Calculated properties

In experiments on GaP (wurtzite, P63mc), the band gap is 2.13 eV (nanostructure, 4 K). We ran GLLB-SC on wurtzite GaP and found that its computed minimum direct energy gap is 2.140 eV.

We ran GGA-PBE on open-framework Si (Si24) (under an applied pressure of 4 GPa) and found that its maximum first-shell bond length around silicon is 2.366 Å and its relative change in volume ΔV/V0 is -4.608 %.

When Cu2Ga2SSe3 in P3m1 is calculated with PBE+D3(BJ), the formation enthalpy is -0.2 eV atom⁻¹.

When FeP2 (Pnnm) is measured, the density is 5.07 g/cm³ (X-ray) and a = 4.99 Å (oP6, on the paper's own axes). When marcasite-type FeP2 is calculated with GGA-PBE, the density is 5.088 g cm⁻³, the average nearest-neighbor distance ⟨dNN⟩ is 2.247 Å, the unit cell dimension a is 4.976 Å, the unit cell dimension b is 5.661 Å, the lattice constant c is 2.730 Å and the mean distance d_avg of the 4 nearest atoms from the P site is 2.258 Å.

We ran PBE+U on InV2Sr5O10 in I4/mmm, no. 139 and found that its unit cell dimension a is 5.402 Å and its lattice constant c is 17.92 Å.

When AlHf4N3 in P63/mmc, no. 194 ((0001) plane strained biaxially by +1.5%) is calculated with PW91, the computed E_gap is 0.0 eV.

When InAlPBi in Pmm2, no. 25 is calculated with r²SCAN, the K0 is 56 GPa.

When Pt2CoFe in F-43m, no. 216 is calculated with PET-OMat-S (machine-learned potential) (remark: without LO-TO splitting), the maximum zone-center phonon frequency (no LO-TO splitting) is 176 cm^-1.